Computed values

When gamma′-NbCo3 is calculated with PET-OMAD-S (machine-learned potential) (remark: without LO-TO splitting), the top zone-centre optical mode is 255 cm⁻¹.

We ran DFT (PBE) on tetragonal PbTiO3 (P4mm) (-0.75% uniaxial strain along [110]) and found that its E(ε) − E(0) is 0.423 meV/atom and its uniaxial tensile stress (negative in compression) is -1.266 GPa.

We ran DFT-LDA on P3-type NaVS2 and found that its density of states within about 0.2 eV of the Fermi energy is 1.093 states/eV per atom, its average Fermi velocity is 0.833 10⁵ m/s, its degree of spin polarisation around E_F is 94.63 % and its largest atomic spin magnetic moment is 1.755 μB.

We ran r2SCAN meta-GGA on IrCu3Al8 (C222) (-3% biaxial strain in the (010) plane) and found that its distance from Ir to its farthest first-shell neighbor is 2.580 angstrom and its ε_zz (z normal to the (010) plane) is 2.365 %.

When Na3As-type K3As (P63/mmc) is calculated with DFT-LDA, the atomic volume is 34.0 Å^3/atom. In the lab, it shows a volume of 36.99 Å³/atom (diffraction).

When a sheet of VS2 is calculated with DFT (PBEsol) (remark: doubtful: a reported test of magnetic order or of stability may not show what is said of it), the magnetization M is 0.09 μB per atom.

When MgCdW2O8 (P2) is calculated with DFT (PBE), the calculated band gap is 3.09 eV.

When HfRu2IrO8 (Pmmm, #47) (+4.5% biaxial strain parallel to (100)) is calculated with DFT (PBE), the unit-cell parameter a is 3.082 angstrom, the cell length b is 6.830 angstrom, the c-axis lattice parameter is 6.851 angstrom, the ρ is 8.070 g/cc, the mean distance to the closest neighbouring atom is 2.032 angstrom and the minimum first-shell distance around Ir is 2.038 angstrom.

We ran DFT (PBE) on GePb3C3Sn (Pmm2, #25) (-2.25% strain applied along the [100] axis) and found that its calculated band gap is 0.00 eV.

When NbAu2 (P6/mmm, #191) (at 3 gigapascals) is calculated with DFT (PBEsol), the density of states within about 0.2 eV of the Fermi energy is 0.303 states/eV per atom, the shear modulus (VRH average) is 83.01 GPa, the Young's modulus E in the Hill approximation is 221.6 GPa, the elastic stiffness coefficient c11 is 366.4 GPa, the elastic stiffness coefficient c12 is 186.7 GPa and the elastic stiffness coefficient c13 is 110.6 GPa.

When a sheet of VSnSe4 (biaxial strain ε_∥ = +1.6%) is calculated with DFT (PBE), the density of states within about 0.2 eV of the Fermi energy is 0.465 states/eV per atom.

When AgInO2 (R-3m, #166) (at 20 gigapascals) is calculated with DFT (PBEsol) (remark: doubtful), the density of states within about 0.2 eV of the Fermi energy is 0.091 states/eV per atom.

We ran GW (G0W0 from PBE) on ScTaO4 (I-4m2, #119) (+3% strain applied along the [100] axis) and found that its calculated E_g^dir is 4.374 eV.

We ran EAM (force field) on PtCu3 (R-3m, #166) and found that its atomic volume is 12.3 Å^3/atom.

We ran DFT-LDA on Ca6SnBiN2 (Fm-3m, #225) and found that its atomic volume is 22.1 Å^3/atom.

We ran PW91 on In3GaAsSb3 (Pmm2, #25) (+1.8% shear, axes [100] and [010]) and found that its E(ε) − E(0) is 0.484 meV/atom and its shearing stress (τ) is 0.262 GPa.

When AsGaS2Te (Imm2, #44) is calculated with PET-MAD-S 1.6 (machine-learned potential) (remark: doubtful: it relaxed to a cell whose proportions differ from the given one's by over 8%), the atomic volume is 28.6 Å^3/atom.

We ran SevenNet-0 (machine-learned potential) on AlB2-type TiB2 (-3% biaxial strain parallel to (11-20)) and found that its lowest optical phonon frequency at Γ (imaginary shown as negative) is 371.2 cm⁻¹.

When BeZnSe2 (P3m1, #156) is calculated with PET-OMat-S (machine-learned potential), the ΔE_f is -0.71 eV per atom.

When chalcopyrite ZnSnAs2 (I-42d) is calculated with HSEsol, the calculated band gap is 0.62 eV. Experiment gives it a band gap of 0.73 eV.

When zircon-type ScAsO4 (I41/amd) is calculated with DFT (PBEsol), the ρ is 4.385 g/cc, the mean distance to the closest neighbouring atom is 1.779 angstrom, the unit-cell parameter a is 6.739 angstrom, the c-axis lattice parameter is 6.132 angstrom and the As-site bond length averaged over the 4 nearest neighbours is 1.706 angstrom. In experiments on it, a = 6.71, c = 6.113 Å (zircon).

We ran MACE-MPA-0 (machine-learned potential) on CaSrTi2O6 (P4/mmm, #123) and found that its atomic volume is 12.0 Å^3/atom.

When t-ZrO2 is calculated with HSE06 hybrid DFT, the calculated band gap is 5.73 eV. When it is measured, the band gap is 5.8 eV (tetragonal).

When TiC (P3m1, #156) is calculated with DFT (PBE) (remark: doubtful: the gap is so narrow that the bands may be crossed or inverted), the calculated band gap is 0.04 eV.

We ran HSE06 hybrid DFT on BiI (P63/mmc) and found that its calculated band gap is 0.00 eV. As measured, BiI (C2/m) has a band gap of 0.14 eV (ARPES on cleaved).

When SiC (P63mc, #186) (-0.5% biaxial strain parallel to (0001)) is calculated with PET-OMat-S (machine-learned potential), the E(ε) − E(0) is 0.954 meV/atom and the mean in-plane normal stress in the tension-positive convention is -2.946 GPa.

We ran r2SCAN meta-GGA on a sheet of VTe2 and found that its largest atomic spin magnetic moment is 1.633 μB.

We ran PW91 on CdHgTe2 (P3m1, #156) and found that its lowest optical phonon frequency at Γ (imaginary shown as negative) is 19.51 cm⁻¹.

We ran DFT (PBE) on FeMnB2 (Amm2) and found that its magnetization M is 0.80 μB per atom. As measured, FeMnB2 (alloy, Pnma) has a saturation moment per atom of 0.6816 μB (magnetometry).

When SrPbTi2O6 (I4mm, #107) is calculated with MACE-MPA-0 (machine-learned potential), the atomic volume is 12.7 Å^3/atom.

We ran WC on a sheet of MoS2 and found that its ionization potential (IP) is 5.97 eV.

We ran DFT (PBE) on Ni10In2Al3 (Pnnm, #58) and found that its unit-cell parameter a is 8.712 angstrom, its cell length b is 15.62 angstrom and its c-axis lattice parameter is 2.765 angstrom.